Computed values

manganese metasilicate in C2/c was studied in r2SCAN+U+rVV10, where its shear modulus G equals 40 GPa and its E equals 102 GPa.
Within r2SCAN, Co14Al in P42/mnm is found to have a bulk modulus of 203 GPa.
Nd3Au3Bi4 in I-43d was studied in HSE06+D3 (remark: 4f moments left out), where its net magnetic moment μ equals 0.0 μB per atom.
Within r2SCAN+rVV10, Bi5Nb3O15 in Pnc2 is found to have a crystal density of 8.03 g/cm3, an energy relative to competing phases of 14 meV per atom and an E_coh per atom of 5.42 eV atom⁻¹.
ScNi in Pm-3m was studied in r2SCAN, where its crystal density equals 5.53 g/cm3, its E_coh per atom equals 4.81 eV atom⁻¹ and its electronic density of states at the Fermi level N(E_F) equals 0.654 per eV per atom.
Within HSE06, Zr3RhN in Cmcm is found to have a calculated energy band gap of 0.0 eV.
Within r2SCAN, La2Cu2O5 in Pbam is found to have a net magnetic moment μ of 0.0 μB per atom.
Within r2SCAN, BaRhIn2 in Cmcm is found to have a bulk modulus of 47 GPa.
Within HSE06, BaYCuSe3 in Cmcm is found to have a calculated smallest direct gap of 2.08 eV.
baddeleyite-type niobium oxynitride in P21/c (start: r²SCAN) was studied in G0W0 from r2SCAN, where its lowest direct E_g^QP (G0W0 from r2SCAN) equals 2.71 eV and its lowest direct bandgap relative to the fundamental bandgap (one-shot GW from r2SCAN) equals 0.16 eV. In the lab, NbON (P21/c) shows an optical gap of 2.1 eV (at an unstated temperature, on a film).
Within r2SCANh, Ti15SnO32 in P-4m2 is found to have a crystal density of 4.07 g/cm3 and an energy relative to competing phases of 12 meV per atom.
Within r2SCAN+rVV10, CuHg2InSe4 in I-42m is found to have a crystal density of 7.00 g/cm3, an energy relative to competing phases of 10 meV per atom, an E_coh per atom of 2.75 eV atom⁻¹ and an electronic density of states at the Fermi level N(E_F) of 0.01 per eV per atom.
The (001) surface of NpAsTe in P21/m was studied in r2SCAN+rVV10, where its electron work function equals 5.2 eV.
a zinc-blende Ge0.5Si0.5(110) slab was studied in the study of adsorption in HSE06 (starting from r2SCAN's structures), where its HSE06 adsorption energy of H equals -0.46 eV.
Pt11AlGe24 in P2/m was studied in r2SCAN, where its E_f equals -0.3 eV atom⁻¹.
PrAsO3 in P21/c was studied in HSE06 (remark: 4f levels left out), where its calculated energy band gap equals 4.9 eV.